SCAN0 gives rhombohedral BaGa₂B₂Se₇ [#155] a calculated smallest direct gap of 2.990 eV. HSE12s gives tetragonal TiCoAgAl [#119] (remark: doubtful: it relaxed to a cell whose proportions differ from the given one's by over 8%) a lowest optical-branch frequency at the BZ center (negative for an imaginary mode) of 124.9 1/cm. GFN1-xTB (tight binding) predicts that cubic Cu₇Cd [#225] has an average volume per atom of 15 Å³/atom. GGA-PBEsol gives ErPdSb [F-43m] a net magnetization of 0.9 μ_B/atom. GGA-PBEsol predicts that cubic Cd₃HgTe₄ [#221] has a calculated energy band gap of 0.0 eV. Experimentally, Cd0.75Hg0.25Te (alloy, F-43m) has an optical gap of 1.15 eV (film, electrodeposited as x = 0.72, annealed at 300 C with Hg loss, optical absorption). PBEsol+SOC gives rhombohedral CaFeAs₂O₆ [#146] a calculated energy band gap of 0.2 eV. HSE12s predicts that rhombohedral Ni [#166] (remark: doubtful) has an average volume per atom of 12 Å³/atom. When Ni (Fm-3m) is measured, the volume is 10.94 Å³/atom (diffraction). SCAN gives HfFe6Ge6 [P6/mmm] a net magnetization of 1.0 μ_B/atom. r²SCAN predicts that In4Ga2P5As [P3m1] (+4.5% uniaxial strain along [1-100], other dimensions held) has a calculated smallest direct gap of 0.212 eV. SevenNet-0 (machine-learned potential) gives tetragonal V₄Mo₃Ir [#123] an elastic constant C44 of 25.84 GPa, a Hill-averaged Poisson ratio of 0.427, a speed of sound (longitudinal, polycrystalline) of 5.574 km s⁻¹, a S-wave velocity of the polycrystalline material of 1.988 km s⁻¹ and an elastic-constant Debye temperature T_D of 276.9 K. GFN1-xTB (tight binding) predicts that tetragonal Al₄GaAs₅ [#82] has a lowest optical-branch frequency at the BZ center (negative for an imaginary mode) of 79.92 1/cm. PET-OMat-S (machine-learned potential) predicts that L12 HfPt₃ [#221] has a speed of sound (longitudinal, polycrystalline) of 4.315 km s⁻¹, a S-wave velocity of the polycrystalline material of 2.270 km s⁻¹ and an elastic-constant Debye temperature T_D of 297.8 K. rev-vdW-DF2 gives rhombohedral Sb₂Se₂Te [#160] (+3.6% shear strain between [11-20] and [0001]) a strain energy of 2.997 meV/atom and a shearing stress (τ) of 0.905 GPa. HSE gives orthorhombic Sr₃GeO [#62] (remark: doubtful: the k-mesh, or the interpolation on it, may be too coarse) a calculated energy band gap of 0.9 eV. HSE predicts that hexagonal Cu₂SnSb [#187] (remark: doubtful) has an average v_F of 9.763 10⁵ m/s. r²SCAN predicts that Cr5Fe3 [Cmmm] (remark: doubtful) has a bulk modulus of 110 GPa. DFT-LDA gives trigonal La₂Au₆Al [#164] (-1.6% uniaxial strain along [0001]) an electronic DOS in a window of about ±0.2 eV centered on the Fermi energy of 0.425 states/eV per atom. PBEsol+DMFT predicts that MnCo2 [Fd-3m] has a calculated energy band gap of 0.0 eV. PBE0-1/3 predicts that monoclinic NiB₂O₄ [#15] (spins up-down-up-down) has a net magnetization of 0.0 μ_B/atom. rVV10 predicts that hexagonal Sb₂Te (+1.5% shear strain between [11-20] and [1-100]) has an electronic DOS in a window of about ±0.2 eV centered on the Fermi energy of 0.066 states/eV per atom, a strain energy of 0.641 meV/atom and a shearing stress (τ) of 0.384 GPa. TASK gives tetragonal BaLuTe₂Br [#123] an electron band mass of 0.29 m0. GGA-PBEsol predicts that hexagonal RbTe [#189] has an average volume per atom of 46 Å³/atom. MACE-MPA-0 (machine-learned potential) gives tetragonal Ti₃Fe₂Pd [#123] a formation energy per atom of -0.4 eV/atom. HSE predicts that rhombohedral LaCrO₃ (+3% biaxial strain in the (10-10) plane) has a calculated smallest direct gap of 4.379 eV and a highest spin magnetic moment among all atomic sites of 2.818 Bohr magnetons. Experimentally, unstrained LaCrO3 (Pnma) has a band gap of 3.21 eV (powder) and an ordered moment of 2.8 μB (for Cr, give or take 0.2). r²SCAN gives tetragonal KLaZrSnO₆ [#82] (+1% biaxial strain in the (110) plane) (remark: doubtful) an electron band mass of 0.79 m0. GGA-PBEsol predicts that monoclinic V₈CrFe₃ [#12] has an electronic DOS in a window of about ±0.4 eV centered on the Fermi energy of 1.001 states/eV per atom, a spin polarization near E_F of 13.38 % and a highest spin magnetic moment among all atomic sites of 1.160 Bohr magnetons. MACE-MPA-0 (machine-learned potential) predicts that trigonal Li₂Ta₂SeO₃ [#156] has a shear modulus (VRH average) of 57.47 GPa, a Young's modulus E in the Hill approximation of 150.0 GPa, an elastic constant C11 of 252.1 GPa, an elastic constant C12 of 102.4 GPa, an elastic constant C13 of 54.63 GPa and an elastic constant C33 of 232.3 GPa. GGA-PBEsol predicts that FrNa2LiCu2P2 [C2/m] has an average volume per atom of 23 Å³/atom. r²SCAN gives orthorhombic ZrMoSi [#62] (+1.5% biaxial strain in the (001) plane) an electronic DOS in a window of about ±0.4 eV centered on the Fermi energy of 0.437 states/eV per atom, a strain energy of 8.214 meV/atom and a mean in-plane stress σ_∥ (positive = tensile) of 5.279 GPa. r2SCAN+rVV10 predicts that hexagonal Hf₃Zr₃NiSb₂ [#189] has a formation energy per atom of -0.7 eV/atom. DFT-LDA gives Ir6CoNi [C2/m] (spins 120° spiral) an electronic DOS in a window of about ±0.4 eV centered on the Fermi energy of 1.189 states/eV per atom and a highest spin magnetic moment among all atomic sites of 0.029 Bohr magnetons. HSE gives tetragonal Cd₅SeTe₄ [#119] an a of 4.586 Å, a c lattice constant of 32.33 Å, a ρ of 5.625 g/cm³ and an average nearest-neighbor distance of 2.793 Å.